First-principles data

When InAsP₆ [R3m] is calculated with r2SCAN+rVV10, the average volume per atom is 19.2 A^3/atom. We ran r²SCAN on BaSrZr2O6 [Pmn21] and found that its average volume per atom is 14.4 A^3/atom. When TiRe₄Si [Cmmm] is calculated with r²SCAN, the average volume per atom is 14.1 A^3/atom. When NbNi [R-3m] is calculated with r²SCAN, the average volume per atom is 14.0 A^3/atom. We ran r2SCAN+rVV10 on La3AlO6 [Cmc21] and found that its average volume per atom is 15.4 A^3/atom. We ran r²SCAN on Cd₂HfSiO₆ [P2₁/c] and found that its average volume per atom is 10.7 A^3/atom. We ran r²SCAN on YHfN₂ [P6₃/mmc] and found that its average volume per atom is 12.9 A^3/atom. When CsCuAl2S4 [Ima2] is calculated with r²SCAN, the average volume per atom is 28.3 A^3/atom. We ran r²SCAN on Mo₃GaSi₅ [P2] and found that its average volume per atom is 13.6 A^3/atom. We ran r²SCAN on Hf₂GeN [P6₃/mmc] and found that its average volume per atom is 15.2 A^3/atom. When BaLaNd3Au4 [Pmmn] is calculated with r²SCAN, the average volume per atom is 30.5 A^3/atom. We ran r2SCAN+rVV10 on NaGaAlAsTe₂ [Pmm2] and found that its average volume per atom is 27.4 A^3/atom. We ran r²SCAN on Mg₈Hg₄Ti₈O₁₁ [R-3m] and found that its average volume per atom is 12.4 A^3/atom. We ran r²SCAN on K₈HfMo₆O₂₄ [P2₁/c] and found that its average volume per atom is 17.7 A^3/atom. In the lab, it shows a volume of 17.63 Å³/atom (diffraction). We ran r2SCAN+rVV10 on Te₄S₅ [C2] and found that its average volume per atom is 28.1 A^3/atom. We ran HSEsol on Mg15AlTe8Se8 [R3m] and found that its average volume per atom is 29.2 A^3/atom. We ran r²SCAN on ScCoSi₂ [Cmcm] and found that its average volume per atom is 13.7 A^3/atom. We ran r²SCAN on Mg₃Cu₂ [P4₁32] and found that its average volume per atom is 16.5 A^3/atom. We ran r²SCAN on K₃Ba₇₀(BO₃)₂₄P₂₃ [P-3m1] (nonmagnetic calculation) and found that its average volume per atom is 22.6 A^3/atom. We ran HSE on GaAs₃O₆ [P31c] and found that its average volume per atom is 20.7 A^3/atom. When MgBAsO₅ [P2₁/c] is calculated with r²SCAN, the average volume per atom is 8.8 A^3/atom. When BeZr₆Cl₁₂ [R-3] is calculated with r2SCAN+rVV10, the average volume per atom is 23.2 A^3/atom. We ran r2SCAN+U on Cr₂O₅ [Pnma] and found that its average volume per atom is 12.6 A^3/atom. When Rh₂TaIn [I4/mmm] is calculated with r²SCAN, the average volume per atom is 16.0 A^3/atom.